r²SCAN predicts that Co6BSiGe (space group P-6, #174) has a density of states within about 0.4 eV of the Fermi level of 0.783 states/eV per atom, a spin polarisation near the Fermi level of -68.53 % and a largest spin moment on one atom of 1.326 μB.
PBEsol+SOC gives As substituting for O (site 1 of 2) in Al2O3 (space group Pbcn) (1 in 24) a net spin moment of the cell of 0.997 μB, a largest spin moment on one atom of 0.296 μB and a largest orbital moment on one atom, in size of 0.018 μB.
SOGGA11 predicts that neutral C(i) in Nb5WC3 (space group P3m1, #156) (36 atoms/cell) has a density of states within about 0.4 eV of the Fermi level of 0.383 states/eV per atom.
vdW-DF3-opt1 gives LaY3Ag2 (space group P4/mmm, #123) a calculated band gap of 0.00 eV.
GGA-PBEsol gives the (10-11) facet of PtPd2Te6 (space group R-3, #148) (11.3 Å thick film) a surface energy of 0.68 J/m².
r²SCAN gives Fe(Rh) in Hf3RhCu2Al3 (space group P31m, #157) (1 out of 6) a substitution energy of 2.21 eV.
GGA-PBEsol predicts that Ga(Mg) in karrooite (MgTi2O5) (1 out of 6) (remark: doubtful: the moment doesn't fit the electron count, so bands are partly filled on this k-mesh) has a net spin moment of the cell of 0.709 μB and a largest spin moment on one atom of 0.061 μB.
r²SCAN predicts that neutral Pd(V) (next to 4 Pd and 4 V) in V2Pd (space group P4/nmm, #129) (24 atoms/cell) has a mean outward shift of the defect site's first shell of neighbours of 0.057 Å and a largest shift of a host atom of 0.059 Å.
rev-vdW-DF2 predicts that SrCaPd2CuGe3 (space group P1) has a density of states within about 0.4 eV of the Fermi level of 0.549 states/eV per atom.
r²SCAN predicts that the (11-20) facet of SnGe3Se3Te (space group R3m, #160) (6.1 Å thick film) has an ionization energy of 5.15 eV.
HSE12s predicts that neutral Cu(i) in Sr3Rh2Cu (space group R-3c, #167) (24 atoms/cell) has a density of states within about 0.4 eV of the Fermi level of 0.372 states/eV per atom.
HSE06+D3 gives a two-dimensional crystal of Hf3TiS8 (space group R-3m, #166) (number of layers: 2) a mean distance to the nearest neighbour of 2.474 Å, a height between the outermost atoms of 9.025 Å and a mean spacing of the layers of 6.116 Å.
PET-MAD-S 1.6 (machine-learned potential) gives Sn(In) (site 3 of 5) in In5Ga3P4As4 (space group P3m1, #156) (1 out of 15) a substitution energy of 0.71 eV.
r²SCAN predicts that Mg5Sn2 (space group Ibam) has a lattice constant a of 7.327 Å, a lattice constant b of 14.06 Å, a lattice constant c of 6.269 Å, a density of 3.692 g/cm³, a mean distance to the nearest neighbour of 2.966 Å and a shortest distance between two atoms of 2.947 Å.
LDA predicts that Si5C (space group Cmc21, #36) has a density of states within about 0.4 eV of the Fermi level of 0.081 states/eV per atom.
LDA predicts that the (001) facet of LaAs2 (space group P21/c, #14) (5.1 Å thick film) (remark: doubtful) has a work function of 3.52 eV.
GGA-PBEsol predicts that neutral N(i) in Pt2Cu3 (space group Pm, #6) (30-atom supercell, Cu-rich conditions) has a formation energy of 2.31 eV.
rev-vdW-DF2 gives a two-dimensional crystal of HfSnSe4 (space group P21/m, #11) (number of layers: 2) an ionization energy of 5.99 eV.
r²SCAN predicts that NiCuSn2 (space group P-3m1) has a density of states within about 0.2 eV of the Fermi level of 0.378 states/eV per atom and a mean Fermi velocity of 8.905 10⁵ m/s.
SCAN+rVV10 gives neutral v(Ni) in CaNi2Ga (space group P63/mmc, #194) (32 atoms/cell) a density of states within about 0.4 eV of the Fermi level of 0.586 states/eV per atom.
LDA gives Ta(Zr) in Hf3ZrS7Te (space group P3m1, #156) (1 out of 4) (remark: doubtful: it includes the strain energy of another functional's geometry) a substitution energy of 1.63 eV.
r²SCAN gives the (110) facet of Sc4Zr (space group I4/m, #87) (10.1 Å thick film) a density of states within about 0.2 eV of the Fermi level of 1.451 states/eV per atom.
optPBE-vdW predicts that neutral v(In) in InGa2AlSb4 (space group I-4, #82) (32 atoms/cell) has a calculated gap between filled and empty levels of 0.000 eV.
r²SCAN+SOC predicts that the (110) facet of LaScPd2 (space group P4/mmm, #123) (9.5 Å thick film) has a surface energy of 0.90 J/m².
GGA-PBEsol predicts that the (10-10) surface of Y3Ag2Al (space group P-3m1) (4.4 Å film) has a surface energy of 1.22 J/m².
GGA-PBEsol gives the (100) facet of RbSrSb (space group P4/nmm, #129) (5.6 Å thick film) a surface energy of 0.33 J/m².
r²SCAN predicts that Ca2RhAl3 (space group R-3m, #166) has a density of states within about 0.4 eV of the Fermi level of 0.473 states/eV per atom.
HSEsol gives Sr2CaMoO6 (space group P21/c, #14) a calculated widest gap near the Fermi level of 3.744 eV and a calculated gap between filled and empty levels of 3.744 eV. As measured, it has a band gap of 2.7 eV (powder, diffuse reflectance).
HSE predicts that Zr(Ti) (site 2 of 5) in HfTi5N4O6 (space group Cm, #8) (1 out of 15) has a substitution energy of -0.44 eV.
GGA-PBEsol predicts that CsKNaUCl6 (space group F-43m, #216) (remark: doubtful) has a hole mass (harmonic mean over directions) of 8.223 m_e.
GGA-PBEsol predicts that neutral Ag(Sn) in AgSnBi (space group R-3m, #166) (24 atoms/cell) has a density of states within about 0.4 eV of the Fermi level of 0.273 states/eV per atom.
rev-vdW-DF2 predicts that the (001) surface of LiO2 (space group Pa-3) (12.0 Å film) has a work function of 5.34 eV.